DFT results

r²SCAN gives Cu3Ni2Zn2 (R-3m) a shear modulus G of 44 GPa and an elastic modulus of 121 GPa.

r²SCAN predicts that BaCo2Si2 (I4/mmm) has a shear modulus G of 53 GPa and an elastic modulus of 130 GPa.

r²SCAN gives CIrV3 (Pm-3m) a shear modulus G of 58 GPa and an elastic modulus of 162 GPa.

PBE predicts that Al2B4N3Ti3 (P-3m1) has a shear modulus G of 220 GPa and an elastic modulus of 512 GPa.

r²SCAN gives B2Mg3Ni7 (R-3m) a shear modulus G of 71 GPa and an elastic modulus of 183 GPa.

r²SCAN predicts that tetragonal HfO2 (ISPIN = 1) has a shear modulus G of 64 GPa and an elastic modulus of 173 GPa. Experimentally, HfO2 (P21/c) has a shear modulus of 109.2 GPa (powder, sonic resonance at room temperature). Experimentally, HfO2 (monoclinic, P21/c) has a Young's modulus of 246 GPa (ceramic, 298 K).

r²SCAN predicts that Mg2PdPt (P4/mmm) has a shear modulus G of 57 GPa and an elastic modulus of 147 GPa.

r²SCAN gives SrRuRhSi2 (I-4m2) a shear modulus G of 71 GPa and an elastic modulus of 169 GPa.

r²SCAN predicts that AsNbTi (I4/mmm) has a shear modulus G of 71 GPa and an elastic modulus of 186 GPa.

r²SCAN predicts that Ge2Re3SiTi3 (P-62m) has a shear modulus G of 129 GPa and an elastic modulus of 327 GPa.

r²SCAN+rVV10 predicts that half-Heusler LuPtSb (F-43m) has a shear modulus G of 58 GPa and an elastic modulus of 150 GPa.

PBE gives Al2NiSc (Cmcm) a shear modulus G of 65 GPa and an elastic modulus of 161 GPa.

PBE gives half-Heusler NiSbTi a shear modulus G of 58 GPa and an elastic modulus of 150 GPa.

r²SCAN predicts that GaSb2Sm (C222_1) has a shear modulus G of 38.2 GPa and an elastic modulus of 96 GPa.

r²SCAN+rVV10 gives ordered Rb0.75K1.25Be2O3 (P1) a shear modulus G of 18 GPa and an elastic modulus of 48 GPa.

r²SCAN+rVV10 gives Na2Se2Zn (Ibam) a shear modulus G of 13 GPa and an elastic modulus of 35 GPa.